In experiments on NiAl (Pm-3m) at ambient pressure, the volume is 11.96 Å³/atom (diffraction). B2 NiAl (Pm-3m) (at 1.5 GPa) was studied in BLYP, where its volume per atom equals 12.5 Å^3/atom.
NiRuSi4 (R-3m, no. 166) was studied in PBE, where its formation energy per atom equals -0.31 eV atom⁻¹.
Within PET-OMAD-S (machine-learned potential), Cd6Hg2S3Se5 (R3m) (remark: without LO-TO splitting) is found to have a maximum zone-center phonon frequency (no LO-TO splitting) of 234 cm⁻¹.
Experimentally, Ru2FeSn (Fm-3m) has a saturation moment per atom of 0.825 μB (Heusler, 77 K, in a field of 7 kOe). Within PBEsol, Ru2FeSn (Fm-3m) is found to have a net magnetization of 1.02 μB per atom.